Calculated properties

crystal, space group, system, method, result, expt.
Sr2Cu2SiGe, "Pmm2, #25", "+2% biaxial strain in the (001) plane, other dimensions held", DFT (PBE), density of states within about 0.2 eV of the Fermi level 0.558 states/eV per atom, -
Hf3Ti2N5, R-3m, -2.25% biaxial strain in the (0001) plane, DFT (PBE), density of states within about 0.2 eV of the Fermi level 0.325 states/eV per atom, -
fct FePt, -, -, DFT-LDA, density of states within about 0.2 eV of the Fermi level 0.720 states/eV per atom; mean Fermi velocity 4.607 10⁵ m/s; spin polarisation near the Fermi level -16.60 %; largest spin moment on one atom 2.641 μB, "ordered moment 2.8 μB (for Fe, by neutron diffraction, on a bulk sample)"
Ba2TiRuO6, P4/mmm, -, WC, density of states within about 0.2 eV of the Fermi level 0.367 states/eV per atom; spin polarisation near the Fermi level 18.17 %; largest spin moment on one atom 0.491 μB, -
Zr2Al, "I4/mcm, #140", +1.6% biaxial strain in the (001) plane, DFT-LDA, density of states within about 0.2 eV of the Fermi level 1.061 states/eV per atom, -
WAg, "Cmmm, #65", -, DFT (PBEsol), density of states within about 0.2 eV of the Fermi level 0.666 states/eV per atom; mean Fermi velocity 5.762 10⁵ m/s, -
ZrMoRu2N2, "P4mm, #99", at 8 GPa, DFT-LDA, density of states within about 0.2 eV of the Fermi level 0.759 states/eV per atom, -
AgAu2, "Cmcm, #63", -0.5% biaxial strain in the (001) plane, vdW-DF2, density of states within about 0.2 eV of the Fermi level 0.274 states/eV per atom, -
TiNbC2, "R-3m, #166", -, DFT (PBE), density of states within about 0.2 eV of the Fermi level 0.325 states/eV per atom; mean Fermi velocity 6.031 10⁵ m/s, -
MnFeNi6, "P4/mmm, #123", "+3.6% uniaxial strain along [001], other dimensions held", DFT (PBE), "density of states within about 0.2 eV of the Fermi level 0.740 states/eV per atom; spin polarisation near the Fermi level -45.67 %; largest spin moment on one atom 3.401 μB; energy relative to the unstrained cell 11.42 meV/atom; uniaxial stress, positive in tension 8.710 GPa", -
ZrTiSi2, Pmn21, -, DFT (PBE), density of states within about 0.2 eV of the Fermi level 0.308 states/eV per atom, -
L12 Cu3Al, "Pm-3m, #221", -, DFT-LDA, density of states within about 0.2 eV of the Fermi level 0.299 states/eV per atom; mean Fermi velocity 10.50 10⁵ m/s, -